Computed values

With r²SCAN, we obtain for the cesium rubidium manganese oxide CsRbMn2O3 (Pnma) a maximum local spin moment of 4.230 μB.

Calculations on LiInIr4O8 (F-43m) (+1% biaxial strain in the (001) plane) with PET-MAD-S 1.6 (machine-learned potential) yield an atomic volume of 12.1 Å^3/atom.

Calculations on MoTaS2Se2 (P-6m2) with PBE+D3(BJ) yield an atomic volume of 19.2 Å^3/atom.

With PET-OMAD-S (machine-learned potential), we obtain for the tantalum niobium molybdenum phosphide Ta2NbMoP4 (P3m1) (under biaxial strain of +4.5% in the (0001) plane) a ΔE vs. the undeformed cell of 41.75 meV atom⁻¹ and a direction-averaged in-plane stress σ_ip (positive for tension) of 9.569 GPa.

Calculations on a nanosheet of vanadium tin selenide VSnSe4 (uniaxially strained in-plane by -1%, normal to a shortest lattice vector) with r²SCAN (remark: doubtful) yield a spin polarization near E_F of 64.59 % and a maximum local spin moment of 1.289 μB.

Calculations on the yttrium scandium nitride YScN2 (P4/mmm) with LDA yield a Hill-averaged shear modulus G_H of 148.3 GPa, an E_VRH of 356.0 GPa, a C11 of 391.9 GPa, a C12 of 103.4 GPa, a C13 of 96.83 GPa and a C33 of 404.1 GPa.

Experimentally, Ga2Te5 (I4/m) has a = 7.913, c = 6.848 Å (X-ray diffraction) and a density of 5.85 g/cm³ (tetragonal, single crystal, directly measured density). With PBEsol, we obtain for the gallium telluride Ga2Te5 (I4/m) a cell length a of 7.870 angstrom, a c of 6.811 angstrom, a crystal density of 6.120 g/cm³ and a ⟨d_NN⟩ of 2.703 angstrom.

Calculations on intermetallic Pt2In3Ga (P-4m2) (under an applied pressure of 3 GPa) with revPBE yield an electronic DOS in a window of about ±0.2 eV centered on the Fermi energy of 0.406 states/eV per atom.

In the lab, BaTiO3 (Pm-3m) shows a volume of 12.86 Å³/atom (diffraction). With PBE+U, we obtain for cubic BaTiO3 (Pm-3m) an atomic volume of 13.3 Å^3/atom.

With PET-OMat-S (machine-learned potential), we obtain for Co2TiWO8 (Amm2) (remark: not the ground state) a Hill-averaged shear modulus G_H of 33.90 GPa and an E_VRH of 85.96 GPa.

With r²SCAN, we obtain for intermetallic BaRu2 (P6/mmm) an electronic DOS in a window of about ±0.2 eV centered on the Fermi energy of 0.831 states/eV per atom and a mean Fermi velocity ⟨v_F⟩ of 3.928 10⁵ m/s.

As measured, unstrained HfS2 (P-3m1) has a band gap of 1.7 eV. Calculations on 1T-HfS2 (P-3m1) (ε = +2% along [11-20], all other strain components zero) with HSE06@PBE yield a calculated energy band gap of 1.82 eV.